Computed values

Task: estimate the PBE result for zinc-blende GaSb in F-43m (remark: without LO-TO splitting).
Answer: highest phonon wavenumber at q = 0 (without LO–TO splitting) 210 cm-1
Experimentally, it has a highest zone-centre phonon of 226 cm⁻¹ (by Raman scattering, on a bulk sample).

Q: What does PET-MAD-S 1.6 (machine-learned potential) give for Al3P2As in Imm2 (remark: without LO-TO splitting)?
A: The highest phonon wavenumber at q = 0 (without LO–TO splitting) is 429 cm-1.

Task: estimate the PBEsol result for yttrium thiophosphate in I-4 (at the lattice parameters of InPS4) (remark: without LO-TO splitting).
Answer: highest phonon wavenumber at q = 0 (without LO–TO splitting) 539 cm-1

Task: estimate the PBEsol result for zirconium carbide in Fm-3m (at the lattice parameters of TaC) (remark: without LO-TO splitting).
Answer: highest phonon wavenumber at q = 0 (without LO–TO splitting) 575 cm-1

Task: estimate the PET-OMat-S (machine-learned potential) result for VZrTi2N4 in P4/mmm (remark: without LO-TO splitting).
Answer: highest phonon wavenumber at q = 0 (without LO–TO splitting) 633 cm-1

Q: What does PBE give for α-tin ((001)-plane biaxial strain: -0.5%) (remark: without LO-TO splitting)?
A: The highest phonon wavenumber at q = 0 (without LO–TO splitting) is 179 cm-1.
Experiment gives Sn (alpha-Sn, diamond structure, Fd-3m) a highest zone-centre phonon of 197 cm⁻¹ (film, Raman spectroscopy).

Task: estimate the PET-OMat-S (machine-learned potential) result for Li5Zr2 in R-3m (remark: without LO-TO splitting).
Answer: highest phonon wavenumber at q = 0 (without LO–TO splitting) 411 cm-1

Task: estimate the EAM (force field) result for TiMo2 in I4/mmm (remark: without LO-TO splitting).
Answer: highest phonon wavenumber at q = 0 (without LO–TO splitting) 273 cm-1

Task: estimate the PET-MAD-S 1.6 (machine-learned potential) result for AlB2-type scandium diboride (P = 1.5 GPa) (remark: without LO-TO splitting).
Answer: highest phonon wavenumber at q = 0 (without LO–TO splitting) 716 cm-1

Task: estimate the PBEsol result for NaLi2Sb in Fm-3m (P = 2.5 GPa) (remark: without LO-TO splitting).
Answer: highest phonon wavenumber at q = 0 (without LO–TO splitting) 329 cm-1

Task: estimate the PET-MAD-S 1.6 (machine-learned potential) result for W2RuAl5 in P4/mmm (remark: without LO-TO splitting).
Answer: highest phonon wavenumber at q = 0 (without LO–TO splitting) 378 cm-1

Q: What does SevenNet-0 (machine-learned potential) give for rock-salt hafnium nitride ((001)-plane biaxial strain: +1%) (remark: without LO-TO splitting)?
A: The highest phonon wavenumber at q = 0 (without LO–TO splitting) is 358 cm-1.

Task: estimate the EAM (force field) result for AlWMoNi in F-43m (remark: without LO-TO splitting).
Answer: highest phonon wavenumber at q = 0 (without LO–TO splitting) 268 cm-1

Q: What does PBEsol give for cadmium sulfide in P6_3/mmc (remark: without LO-TO splitting)?
A: The highest phonon wavenumber at q = 0 (without LO–TO splitting) is 264 cm-1.
Experiment gives CdS (F-43m) a highest zone-centre phonon of 246 cm⁻¹ (film, 4.1 nm, 100 K, in situ resonant Raman).

Q: What does EAM (force field) give for NiAg3 in P-6m2 (remark: without LO-TO splitting)?
A: The highest phonon wavenumber at q = 0 (without LO–TO splitting) is 214 cm-1.

Q: What does LDA give for half-Heusler TiRhSb (remark: without LO-TO splitting)?
A: The highest phonon wavenumber at q = 0 (without LO–TO splitting) is 239 cm-1.

Q: What does LDA give for hexagonal close-packed silver (P = 4.5 GPa) (remark: without LO-TO splitting)?
A: The highest phonon wavenumber at q = 0 (without LO–TO splitting) is 224 cm-1.

Q: What does PET-OMat-S (machine-learned potential) give for WMoN2 in P3m1 (remark: without LO-TO splitting)?
A: The highest phonon wavenumber at q = 0 (without LO–TO splitting) is 670 cm-1.

Task: estimate the PBEsol result for TaAl5 in P6322 (remark: without LO-TO splitting).
Answer: highest phonon wavenumber at q = 0 (without LO–TO splitting) 378 cm-1

Q: What does SevenNet-0 (machine-learned potential) give for ScAgS2 in P3m1 (remark: without LO-TO splitting)?
A: The highest phonon wavenumber at q = 0 (without LO–TO splitting) is 315 cm-1.

Task: estimate the PBE result for WC-type NbN in P-6m2 (remark: without LO-TO splitting).
Answer: highest phonon wavenumber at q = 0 (without LO–TO splitting) 514 cm-1

Task: estimate the PET-OMAD-S (machine-learned potential) result for RhGa3 in Pm-3m (remark: without LO-TO splitting).
Answer: highest phonon wavenumber at q = 0 (without LO–TO splitting) 196 cm-1

Q: What does PBEsol give for Ag2BC2 in I4/mmm (remark: without LO-TO splitting)?
A: The highest phonon wavenumber at q = 0 (without LO–TO splitting) is 1463 cm-1.

Task: estimate the r2SCAN result for Ag2CuIn in I-4m2 (remark: without LO-TO splitting).
Answer: highest phonon wavenumber at q = 0 (without LO–TO splitting) 167 cm-1

Q: What does PBEsol give for GaBPSb in P3m1 (remark: without LO-TO splitting)?
A: The highest phonon wavenumber at q = 0 (without LO–TO splitting) is 669 cm-1.

Q: What does PET-OMat-S (machine-learned potential) give for MoSi2C3 in P3m1 (remark: without LO-TO splitting)?
A: The highest phonon wavenumber at q = 0 (without LO–TO splitting) is 800 cm-1.

Q: What does PET-OMat-S (machine-learned potential) give for CoAgAl2 in Fm-3m (remark: without LO-TO splitting)?
A: The highest phonon wavenumber at q = 0 (without LO–TO splitting) is 272 cm-1.

Task: estimate the PBEsol result for SrHgO2 in R-3m (remark: without LO-TO splitting).
Answer: highest phonon wavenumber at q = 0 (without LO–TO splitting) 653 cm-1

Q: What does PBEsol give for W3Ni in Pm-3m (remark: without LO-TO splitting)?
A: The highest phonon wavenumber at q = 0 (without LO–TO splitting) is 227 cm-1.

Task: estimate the PET-OMAD-S (machine-learned potential) result for zinc-blende gallium arsenide in F-43m ([110] axis strained by +2.4%, remaining dimensions unchanged) (remark: without LO-TO splitting).
Answer: highest phonon wavenumber at q = 0 (without LO–TO splitting) 251 cm-1
Experimentally, unstrained GaAs (F-43m) has a highest zone-centre phonon of 269.1 cm⁻¹ (polycrystal, 295 K, micro-Raman).

Q: What does PET-MAD-S 1.6 (machine-learned potential) give for cubic magnesium stannide ((001)-plane biaxial strain: +3%, cell clamped out of plane) (remark: without LO-TO splitting)?
A: The highest phonon wavenumber at q = 0 (without LO–TO splitting) is 214 cm-1.
In the lab, unstrained Mg2Sn (antifluorite, Fm-3m) shows a highest zone-centre phonon of 221 cm⁻¹ (ceramic, 300 K, Raman spectroscopy).

Task: estimate the PET-OMAD-S (machine-learned potential) result for Ti2RuCu in P4mm (remark: without LO-TO splitting).
Answer: highest phonon wavenumber at q = 0 (without LO–TO splitting) 298 cm-1